First-principles data

Task: estimate the GGA-PBEsol result for forsterite (Mg2SiO4) (space group Pnma) (-0.8% uniaxial strain along [100]).
Answer: theoretical band gap 4.71 eV
As measured, unstrained Mg2SiO4 (forsterite, Pnma) has a band gap of 8.4 eV (single crystal).

Task: estimate the PBE0@PBE result for orthorhombic AlB<sub>3</sub>N<sub>4</sub> (space group No. 44) (at a pressure of 3 GPa).
Answer: theoretical band gap 5.32 eV

Task: estimate the HSE03 result for a sheet of WSe2 (-0.5% biaxial strain in its plane).
Answer: theoretical band gap 1.91 eV

Q: What does GGA-PBEsol give for tetragonal tantalum phosphide (TaP) (space group No. 109) (+1.12% shear deformation between [100] and [001])?
A: The theoretical band gap is 0.00 eV.
Experimentally, unstrained TaP (I41md) has a band gap of 0 eV (metallic, no gap).

Q: What does GGA-PBE give for hexagonal Mn<sub>6</sub>IrPd (space group No. 187) (+0.8% axial strain in the [0001] direction)?
A: The theoretical band gap is 0.00 eV.

Q: What does HSE03 give for Cd2Sn2AsP3 (space group Fmm2)?
A: The theoretical band gap is 0.28 eV.

Q: What does HSE06@PBE give for monoclinic Zn<sub>2</sub>SnGeN<sub>4</sub> (space group No. 7) (at a pressure of 7.5 GPa)?
A: The theoretical band gap is 2.21 eV.

Q: What does B3LYP give for tetragonal zirconium disulfide (ZrS<sub>2</sub>) (space group No. 137)?
A: The theoretical band gap is 1.93 eV.
Experiment gives ZrS2 (P-3m1) a band gap of 1.68 eV (n-type).

Q: What does HSE06@PBE give for hexagonal AlBNP (space group No. 187) (-0.8% equibiaxial strain in (0001))?
A: The theoretical band gap is 1.22 eV.

Q: What does WC give for trigonal Ti<sub>3</sub>MoS<sub>7</sub>Se (space group No. 156) (+1.2% axial strain in the [11-20] direction)?
A: The theoretical band gap is 0.00 eV.

Q: What does HSE06 give for rhombohedral Ga<sub>3</sub>AlO<sub>6</sub> (space group No. 146)?
A: The theoretical band gap is 4.77 eV.
In experiments on Al0.5Ga1.5O3 (alloy, monoclinic beta, C2/m), the band gap is 5.15 eV (film, XPS energy loss onset).

Task: estimate the GGA-PBEsol result for 2H-gallium arsenide (with the lattice vectors of AlAs).
Answer: theoretical band gap 0.37 eV
In the lab, unstrained GaAs (zincblende, F-43m) shows a band gap of 1.42 eV (297 K, earlier measurement quoted from literature).